Computed values

Within HSE06, Mg2RhNiSb2(010) (space group Ibam) (18.6-Å-thick slab) is found to have a calculated band gap of 0.00 eV. Within r²SCAN, Cr substituting for W in TaWV2C4 (space group P2/m) (1 in 4) (remark: doubtful: the cells may be in different spin or electronic states, so their differences needn't come from the stated change) is found to have a substitution energy of -0.38 eV. MoPt2Ge3(010) (space group Pmc21) (9.3-Å-thick slab) was studied in SOGGA, where its work function equals 4.23 eV. MgHg2Se3 (space group Cm) was studied in N12 (remark: doubtful: the gap is so narrow that the bands may be crossed or inverted), where its calculated band gap equals 0.06 eV. Mn7AsP3 (space group P-6m2) was studied in PET-OMat-S (machine-learned potential), where its volume equals 12.5 Å³/atom. Neutral antisite phosphorus on the arsenic sublattice (P_As) (site 2 of 3) in GaAl5P3As3 (space group Pm) (24-atom cell, chemical potentials of the pure elements) was studied in r²SCAN, where its formation energy equals -0.25 eV. Mg2Pt (space group I4/mcm) was studied in HSEsol, where its density of states within about 0.4 eV of the Fermi level equals 0.259 states/eV per atom. Ta2Rh3(100) (space group Fdd2) (9.4-Å-thick slab) was studied in r²SCAN, where its density of states within about 0.2 eV of the Fermi level equals 0.849 states/eV per atom. Within HSE06, the (100) surface of Ca3Y (space group P4/nmm) (9.4 Å film) is found to have a work function of 2.80 eV. Within rVV10, antimony substituting for bismuth (Sb_Bi) (site 2 of 3) in Bi2Te (space group P-3m1) (1 of 24 replaced) is found to have a substitution energy of 0.27 eV. Within BLYP, Ti5WZn2 (space group I4/mmm) is found to have a density of states within about 0.2 eV of the Fermi level of 1.394 states/eV per atom. VPd2Ag (space group Cmmm) was studied in LDA (VWN), where its density of states within about 0.4 eV of the Fermi level equals 0.891 states/eV per atom. Within PBEsol, FeB(100) (space group Cmcm) (4.2-Å-thick slab) is found to have a work function of 4.81 eV. When FeB (Pnma) is measured, the work function is 3.6 eV. A thin film exposing the (001) face of AuAgIn (thickness: approx. 9 Å) was studied in mBEEF, where its density of states within about 0.2 eV of the Fermi level equals 0.284 states/eV per atom. Within PBEsol, a (110) film of SrZrPt2 (about 10 Å thick (on the ordered crystal's own axes), with Ba for the outermost Sr) is found to have a mean distance to the nearest neighbour of 2.807 Å, a height between the outermost atoms of 8.366 Å and a distance from a replaced site to the nearest atom of the rest of the film of 3.381 Å. Se substituting for S (site 3 of 3) in La3CuSiS7 (space group P63) (1 in 28) was studied in HSE06, where its substitution energy equals 0.45 eV. NbW3S4Te4 (space group Pm) was studied in r2SCAN+rVV10, where its density of states within about 0.4 eV of the Fermi level equals 0.372 states/eV per atom. cryolite-type Na3ScF6 was studied in PET-MAD-S 1.6 (machine-learned potential), where its volume equals 12.9 Å³/atom. In experiments on Na3ScF6 (P21/c), the volume is 13.20 Å³/atom (diffraction). CoAgAl2 (space group Cmme) was studied in r²SCAN, where its formation energy equals -0.17 eV/atom. The (110) surface of CdPo (space group F-43m) (11.8 Å film) was studied in r²SCAN, where its electron affinity equals 4.16 eV. Within WC, zircon-type BiVO4 is found to have a calculated widest gap near the Fermi level of 2.564 eV and a calculated gap between filled and empty levels of 2.564 eV. Within LDA, a neutral Al-on-In antisite (site 1 of 2) in In2GaAl3P6 (space group C2) (36-atom cell, from the pure elements) (remark: doubtful: it includes the strain energy of another functional's geometry) is found to have a formation energy of -0.73 eV. Within HSE06, ZnTiF6(11-20) (space group R-3) (13.3-Å-thick slab) is found to have an electron affinity of 6.15 eV. Within r²SCAN, Nb2WTiO8(100) (space group Cmmm) (6.8-Å-thick slab) is found to have a work function of 4.03 eV. Ti2Ag(101) (space group I4/mmm) (5.6-Å-thick slab) was studied in LDA, where its work function equals 3.31 eV. Within EAM (force field), Ni7Cu2(10-10) (space group P-62m) (17.6-Å-thick slab) is found to have a surface energy of 2.81 J/m2. Within r²SCAN, Hf2NbB6 (space group P6/mmm) is found to have a density of states within about 0.4 eV of the Fermi level of 0.207 states/eV per atom, a shear modulus (Hill average) of 233.3 GPa, a Young's modulus (Hill average) of 544.6 GPa, an elastic constant C11 of 612.1 GPa, an elastic constant C12 of 84.05 GPa and an elastic constant C13 of 158.2 GPa. Within mTASK, antimony substituting for germanium (Sb_Ge) in Mg2YCu2Ge2 (space group R-3m) (1 of 8 replaced) is found to have a density of states within about 0.4 eV of the Fermi level of 0.183 states/eV per atom. Within HSE06, gallium substituting for germanium (Ga_Ge) in SnGe2SiO8 (space group P2/m) (1 of 8 replaced) (remark: doubtful: the run may have ended in a false, metastable or unconverged electronic or spin state) is found to have a calculated widest gap near the Fermi level of 3.702 eV. Neutral interstitial hydrogen (H_i) in ZnBi2MnO6 (space group R3) (30-atom host supercell) was studied in HSE06, where its calculated widest gap near the Fermi level equals 2.001 eV, its calculated gap between filled and empty levels equals 2.001 eV, its net spin moment of the cell equals 10 μB and its largest spin moment on one atom equals 3.425 μB. Hf3VS2Se6 (space group Cm) was studied in r2SCAN+D3(BJ)-ATM, where its calculated band gap equals 0.00 eV. SrAgP (space group P63/mmc) was studied in HSE06, where its formation energy equals -0.84 eV/atom.